When PtGe2 (Pnnm) (+2% isotropic strain within the (001) plane) is calculated with HISS, the density of states within about 0.2 eV of the Fermi level is 0.276 states/eV per atom and the mean in-plane stress, positive in tension is 6.335 GPa. When Cu2GeTe3 (Imm2) is calculated with PBEsol+D3(BJ), the density of states within about 0.2 eV of the Fermi level is 0.189 states/eV per atom. We ran LAK on Zn3Ga5 (R-3m) and found that its density of states within about 0.2 eV of the Fermi level is 0.296 states/eV per atom. When CuAuSn (F-43m) is calculated with DFT-PBEsol, the density of states within about 0.2 eV of the Fermi level is 0.337 states/eV per atom, the mean Fermi velocity is 12.14 10⁵ m/s, the shear modulus (Hill average) is 18.76 GPa, the Young's modulus (Hill average) is 53.13 GPa, the elastic constant C11 is 127.9 GPa and the elastic constant C12 is 93.84 GPa. When SnSiGe2 (Pm) (ε_[010] = -1%, uniaxial) is calculated with PBEsol+SOC, the density of states within about 0.2 eV of the Fermi level is 0.044 states/eV per atom. When D019 Fe3Ga (P63/mmc) (+1.6% uniaxial strain along [0001], other dimensions held) is calculated with DFT (r2SCAN), the density of states within about 0.2 eV of the Fermi level is 0.582 states/eV per atom, the spin polarisation near the Fermi level is -33.81 %, the largest spin moment on one atom is 2.647 μB, the energy relative to the unstrained cell is 3.074 meV/atom and the uniaxial stress, positive in tension is 4.665 GPa. Experiment gives unstrained Fe3Ga (Fm-3m) an ordered moment of 2.5 μB (for Fe). We ran DFT-PBEsol on Ag7Al (Fm-3m) and found that its density of states within about 0.2 eV of the Fermi level is 0.229 states/eV per atom, its shear modulus (Hill average) is 40.85 GPa, its Young's modulus (Hill average) is 110.0 GPa, its elastic constant C11 is 149.5 GPa, its elastic constant C12 is 104.7 GPa and its elastic constant C44 is 61.01 GPa. We ran DFT-PBEsol on NiAuSn (I4/mmm) (ε_[100] = -0.75%, uniaxial) and found that its density of states within about 0.2 eV of the Fermi level is 0.659 states/eV per atom, its energy relative to the unstrained cell is 0.314 meV/atom and its uniaxial stress, positive in tension is -0.743 GPa.